DFT results

SevenNet-l3i5 (machine-learned potential) gives ordered Ga₀.₂Al₀.₈P₀.₄Sb₀.₆ in R3m a bulk modulus K of 55 GPa. PBE+U gives MgTa2O6 in Amm2 (remark: doubtful) a hole effective mass (harmonic mean over directions) of 3.329 m₀. r²SCAN+SOC gives a WMo₂C₃(112̄0) slab in P6̄m2 (film thickness 5.8 Å) a WF of 4.40 eV. DFT-PBE predicts that a L12 LiAl₃(111) slab (film thickness 4.6 Å) (remark: doubtful: it includes the strain energy of another functional's geometry) has an E_surf of 0.72 J/m^2. DFT-PBEsol gives a neutral Mn-on-Ba antisite in BaMnO3 in P63mc (30-atom cell, from the pure elements) a ΔEf of 5.54 eV. WC predicts that a Fe₂Si(001) slab in I4/mmm (film thickness 17.6 Å) has a magnetic moment of 0.87 μB per atom. DFT (LDA) predicts that N substituting for C in Zr2CSn MAX phase in P63/mmc (1 in 8) (remark: doubtful: it includes the strain energy of another functional's geometry) has a substitution energy of -2.36 eV. r²SCAN+D3(BJ) gives HfNbS₄ in P3̄m1 a cell parameter a of 3.502 Å and a lattice parameter c of 11.72 Å. BLYP predicts that a rutile WO₂(100) slab in P4₂/mnm (film thickness 12.4 Å) has a DOS near EF (about ±0.2 eV) of 0.337 states/eV per atom. DFT-PBE predicts that ordered K₀.₅Rb₁.₅HgO₂ in Amm2 has a formation energy per atom of -1.05 eV atom⁻¹. DFT (LDA) gives a neutral C interstitial defect in Li₂RhPtGa₄ in R3̄m (32-atom host supercell, chemical potentials taken from the elemental phases) (remark: doubtful: it includes the strain energy of another functional's geometry) a ΔEf of 2.86 eV. DFT (LDA) predicts that the (11-20) surface of PtCuAl3 in P3m1 (6.4 Å film) has a WF of 4.68 eV. DFT-PBEsol gives a hexagonal ZnSe(101̄0) slab (film thickness 7.0 Å) (remark: doubtful: it includes the strain energy of another functional's geometry) an E_surf of 0.43 J/m^2. As measured, ZnSe (F-43m) has a surface energy of 0.6 J/m² ((110) face, fracture energy, fracture experiments). HSE06@PBE gives a neutral O vacancy (site 8 of 8) in Cd3Al2SnO8 in Cm (28-atom cell) a computed largest eigenvalue gap in the neighborhood of the Fermi level of 2.123 eV and a computed energy gap between occupied and unoccupied states of 2.123 eV. DFT (r2SCAN) predicts that InGa₂As₃ in P1 has a cell parameter a of 4.105 Å, a unit cell dimension b of 7.136 Å and a lattice parameter c of 10.87 Å. PET-OMat-S (machine-learned potential) predicts that ordered Ta₀.₅Nb₀.₅Ru in P4/mmm (remark: without LO-TO splitting) has a highest Γ-point phonon frequency of 195 cm⁻¹. DFT (LDA) gives TiSnS₄ in P2/m a DOS near EF (about ±0.2 eV) of 0.201 states/eV per atom. DFT (r2SCAN) predicts that the (010) surface of Rb2Pd3Se4 in Fddd (5.7 Å film) has an electron affinity χ of 3.51 eV. DFT-PBE predicts that the (110) surface of HfSiO4 in F-43m (8.7 Å film) has an electron affinity χ of 5.16 eV. DFT-PBEsol predicts that SbSn2 in P2 has a V/N of 27.3 A^3/atom. LAK predicts that ordered Sn₀.₅Ge₀.₂₅Si₀.₂₅O₂ in C2 has a computed band-gap energy of 3.21 eV. PBE+D3(BJ) predicts that a two-dimensional (2D) nanosheet of ordered GaTe₀.₅Se₀.₅ (remark: doubtful) has an electron affinity χ of 4.35 eV. HSE03 gives rock-salt SrS in Fm-3m a computed band-gap energy of 3.22 eV. Experimentally, it has a band gap of 4.3 eV (face-centred cubic). DFT-PBEsol predicts that an ordered Si₁.₅Ge₀.₅C(100) slab in Imm2 (film thickness 4.7 Å) has a WF of 5.21 eV. DFT (r2SCAN) predicts that Sn substituting for Ga (site 1 of 3) in GaBN2 in P3m1 (1 in 12) has a cell parameter a of 2.894 Å, a lattice parameter c of 14.56 Å, an avg. dopant–NN distance (4 neighbors) of 2.064 Å and a change in average atomic volume of 1.918 %. LAK gives an ordered Hf₀.₅Zr₀.₅O₂(010) slab in Pmmn (film thickness 3.6 Å) an electron affinity χ of 2.24 eV. PBEsol+D3(BJ) gives Cd substituting for Ga in In2GaAlN4 in I-4 (1 in 4) (remark: doubtful) a M_tot per cell of 0.333 Bohr magnetons and a maximum spin magnetic moment on a single atom of 0.055 Bohr magnetons. revTPSS predicts that MgCd₄ZnSe₃S₃ in Pm (remark: doubtful: it includes the strain energy of another functional's geometry) has a formation energy per atom of -0.68 eV atom⁻¹. PBEsol+D3 gives the (001) surface of Ca3NAs in Pnma (13.3 Å film) an electron affinity χ of 0.32 eV. DFT-PBE gives substitutional C on the N site (next to 6 Sc) in ordered Sc₀.₇₅In₀.₂₅N in P4/mmm (1/16 substitution) a cell parameter a of 3.233 Å, a lattice parameter c of 9.201 Å, an avg. dopant–NN distance (6 neighbors) of 2.292 Å and a change in average atomic volume of 0.702 %. DFT (r2SCAN) predicts that the (11-20) surface of PtNi2Si6 in P-3m1 (3.9 Å film) (remark: doubtful: it includes the strain energy of another functional's geometry) has an E_surf of 1.30 J/m^2. r²SCAN0 gives a CoP₂(010) slab in P2₁/c (film thickness 11.1 Å) (remark: doubtful: the step to a band edge, which was taken from another method's bands, may not hold here) a computed lowest direct band-gap energy E_dir of 1.502 eV. In the lab, bulk CoP2 (P21/c) shows a band gap of 0.34 eV (powder, temperature dependence of resistivity).